1. orthorhombic Mg₂LaY₂(001) [#63], 8.2 Å film: vdW-DF-C09 (remark: doubtful: it includes the strain energy of another functional's geometry) surface energy σ 1.2 J/m2
2. BaAl2O4 [Ama2]: LDA formation energy per atom -3.5 eV atom⁻¹; vs experimental value: BaAl2O4 (P63): formation enthalpy = -2324 kJ/mol (298 K, Kubaschewski's thermochemical tables)
3. tetragonal Cs₂CdGeTe₄(100) [#121], 18.0 Å film: LDA (remark: doubtful: it includes the strain energy of another functional's geometry) surface energy σ 0.2 J/m2
4. orthorhombic PbClBr(110) [#62], 5.9 Å film: GGA-PBEsol conduction band minimum below the vacuum level 3.3 eV
5. tetragonal Ge₂Si₅C [#82]: GGA-PBEsol C44 89.41 GPa, Poisson's ratio (Voigt–Reuss–Hill average) 0.224, H_V (empirical estimate) 10.92 GPa, longitudinal sound velocity v_l (polycrystalline) 7.595 km s⁻¹, transverse acoustic velocity v_T in polycrystalline form 4.531 km s⁻¹, Θ_D (elastic) 574.7 K
6. tetragonal Ta₅W₃ [#123], neutral tungsten antisite on the tantalum site (site 2 of 3), 32-atom cell: r²SCAN average outward breathing displacement of the defect's nearest neighbours -0.014 Å, largest host-atom relaxation distance 0.028 Å
7. MgCd5S2Te4 [P3m1], P substituting for Te (site 3 of 4), 1 in 12: LDA (remark: doubtful) net magnetic moment of the simulation cell (spin only) 0.259 μB, highest spin moment of any atom 0.067 μB
8. Zr2IrPt3Si4 [P-4m2], neutral Ir-on-Zr antisite, 40-atom cell, from the pure elements: r²SCAN formation enthalpy 4.4 eV
9. Al4PAsSb2 [Amm2], Se substituting for P, 1 in 4: GGA-PBEsol (remark: doubtful) energy of substitution 0.3 eV
10. monoclinic CdIn₂S₂Se₂ [#5], indium-site lead (site 1 of 2), 1 in 10: HSE a-axis lattice constant 8.251 Å, lattice parameter b 11.45 Å, unit-cell parameter c 5.871 Å, average distance from the dopant site to its 4 nearest neighbors 2.734 Å, volumetric strain based on volume per atom 1.592 %
11. Mg5ZnGa4 [P4/mmm], (110) surface, 9.3 Å film: r2SCAN+SOC (remark: doubtful: the cells may differ in a second way, such as a distortion that only some of them made, so their differences needn't come from the stated change) work function φ 3.9 eV
12. monoclinic ordered GeS₀.₅Te₀.₅ [#11]: r²SCAN volume 25 Å³/atom